First-principles data

Within r2SCAN+U, ZnCo2O4 in Fd-3m (remark: without LO-TO splitting) is found to have a top optical phonon of 730 cm-1. Experimentally, ZnCo2O4 (spinel, Fd-3m) has a highest zone-centre phonon of 686.31 cm⁻¹ (A1g, Raman-active modes only, cation-disordered electrodeposited film). Within B3LYP, α-calcium fluoride (remark: without LO-TO splitting) is found to have a top optical phonon of 316 cm-1. In experiments on it, the highest zone-centre phonon is 323 cm⁻¹ (fluorite, single crystal, 300 K, Raman spectroscopy). NiWO4 in P2/c was studied in revPBE (remark: without LO-TO splitting), where its top optical phonon equals 809 cm-1. In experiments on it, the highest zone-centre phonon is 892 cm⁻¹ (monoclinic wolframite, single crystal, 300 K, polarized Raman scattering). Al₂W₃O₁₂ (aluminum tungstate) in Pbcn was studied in PET-MAD, harmonic, on a structure that the potential relaxed and DFT didn't (remark: without LO-TO splitting), where its top optical phonon equals 1030 cm-1. Within revPBE+D3, Ruddlesden-Popper Sr2TiO4 in I4/mmm (remark: without LO-TO splitting) is found to have a top optical phonon of 551 cm-1. In experiments on it, the highest zone-centre phonon is 578 cm⁻¹ (powder, Raman). zinc-blende ZnS was studied in DFT-r2SCAN (remark: without LO-TO splitting), where its top optical phonon equals 273 cm-1. In experiments on ZnS (F-43m), the highest zone-centre phonon is 276.9 cm⁻¹ (inelastic neutron scattering at room temperature). Ba₂YCu₃O₇ (yttrium barium copper oxide) in Pmmm was studied in PBEsol, harmonic, on the crystal relaxed again in that (remark: without LO-TO splitting), where its top optical phonon equals 580 cm-1. Within SCAN, niningerite (magnesium sulfide) (remark: without LO-TO splitting) is found to have a top optical phonon of 239 cm-1. In experiments on it, the highest zone-centre phonon is 240 cm⁻¹ (infrared spectroscopy). Within DFT-PBE, cubic BAs in F-43m (remark: without LO-TO splitting) is found to have a top optical phonon of 678 cm-1. As measured, it has a highest zone-centre phonon of 697.7 cm⁻¹ (zinc blende, single crystal, Raman spectroscopy). ZnWO₄ (zinc tungstate) in P2/c was studied in DFT-HSE06 (remark: without LO-TO splitting), where its top optical phonon equals 927 cm-1. In the lab, it shows a highest zone-centre phonon of 908 cm⁻¹ (wolframite, monoclinic, powder, 300 K, Raman scattering). Within PBE0, ZrSiS (zirconium silicon sulfide) in P4/nmm (remark: without LO-TO splitting) is found to have a top optical phonon of 348 cm-1. As measured, it has a highest zone-centre phonon of 347 cm⁻¹ (tetragonal PbFCl-type, single crystal, 300 K, Raman spectroscopy). Within DFT (LDA), orthorhombic yttrium orthoferrite in Pnma (remark: without LO-TO splitting) is found to have a top optical phonon of 632 cm-1. hexagonal magnesium diboride was studied in optB88-vdW (remark: without LO-TO splitting), where its top optical phonon equals 684 cm-1. Within DFT-HSE06, HoPO4 in I41/amd (remark: without LO-TO splitting) is found to have a top optical phonon of 1077 cm-1. Experiment gives it a highest zone-centre phonon of 1055 cm⁻¹ (295 K, micro-Raman). Within PBE+D3, strontium hexaferrite (SrFe₁₂O₁₉) (remark: D3 may have made this false; without LO-TO splitting) is found to have a top optical phonon of 614 cm-1. When SrFe12O19 (hexagonal M-type hexaferrite, P63/mmc) is measured, the highest zone-centre phonon is 734 cm⁻¹ (film, 300 K, Raman). chalcostibite copper antimony disulfide was studied in DFT (LDA) (remark: without LO-TO splitting), where its top optical phonon equals 354 cm-1. As measured, CuSbS2 (chalcostibite, Pnma) has a highest zone-centre phonon of 335 cm⁻¹ (film, Raman). Within DFT-PBEsol, rock-salt niobium monocarbide in Fm3̄m (remark: without LO-TO splitting) is found to have a top optical phonon of 541 cm-1. Experiment gives it a zone-centre TO phonon of 17 THz (zone-centre optical mode, TO and LO not distinguished). Within r2SCAN, harmonic, CGeV₂ in P6₃/mmc (remark: without LO-TO splitting) is found to have a top optical phonon of 665 cm-1. monazite-type lanthanum vanadate was studied in r2SCANh (remark: without LO-TO splitting), where its top optical phonon equals 914 cm-1. As measured, it has a highest zone-centre phonon of 882 cm⁻¹ (single crystal, polarized Raman). Within HSEsol, orthorhombic palladium diselenide in Pbca (remark: without LO-TO splitting) is found to have a top optical phonon of 288 cm-1. Measurements on PdSe2 (Pbca) find a highest zone-centre phonon of 271.5 cm⁻¹ (orthorhombic puckered pentagonal layered, 300 K, Raman). Within PBE+D3, AgGaTe₂ (silver gallium telluride) in I4̄2d (remark: without LO-TO splitting) is found to have a top optical phonon of 202 cm-1. Within BLYP, rock-salt silver(I) fluoride (remark: without LO-TO splitting) is found to have a top optical phonon of 141 cm-1. In the lab, it shows a zone-centre TO phonon of 176 cm⁻¹ (low temperature). Na2IrO3 in C2/m was studied in BLYP (remark: without LO-TO splitting), where its top optical phonon equals 520 cm-1. diamond cubic Si in Fd-3m was studied in PBE0 (remark: without LO-TO splitting), where its top optical phonon equals 531 cm-1. When it is measured, the highest zone-centre phonon is 520 cm⁻¹ (diamond cubic, single crystal, micro-Raman). K₃SbS₄ (potassium thioantimonate) in Cmc2₁ was studied in DFT-r2SCAN (remark: without LO-TO splitting), where its top optical phonon equals 378 cm-1. Experimentally, it has a highest zone-centre phonon of 390 cm⁻¹ (powder, Raman). CdI2-type zirconium diselenide was studied in revPBE+D3 (remark: without LO-TO splitting), where its top optical phonon equals 257 cm-1. Within MS2, cubic mercury telluride in F4̄3m (remark: without LO-TO splitting) is found to have a top optical phonon of 107 cm-1. In the lab, HgTe (zinc blende, F-43m) shows a highest zone-centre phonon of 116 cm⁻¹ (film, 1.5 K, resonant Raman scattering). CsCl-type TlI in Pm-3m was studied in DFT-PBE (remark: too near zero to be told from an imaginary frequency; without LO-TO splitting), where its top optical phonon equals 12 cm-1. When TlI (Pm-3m) is measured, the zone-centre TO phonon is 52 cm⁻¹ (CsCl type). Within BEEF-vdW, B1 sodium fluoride (remark: without LO-TO splitting) is found to have a top optical phonon of 224 cm-1. When it is measured, the highest zone-centre phonon is 250.5 cm⁻¹. xenotime-type scandium phosphate was studied in PBE0 (remark: without LO-TO splitting), where its top optical phonon equals 1098 cm-1. Within vdW-DF3-opt2, NdVO4 in I41/amd (remark: without LO-TO splitting) is found to have a top optical phonon of 877 cm-1. In experiments on it, the highest zone-centre phonon is 871 cm⁻¹ (zircon, single crystal, 298 K, A1g, highest Raman-active mode). fluorite CdF2 in Fm-3m was studied in optB86b-vdW (remark: without LO-TO splitting), where its top optical phonon equals 302 cm-1. In the lab, it shows a highest zone-centre phonon of 315 cm⁻¹ (300 K, Raman scattering).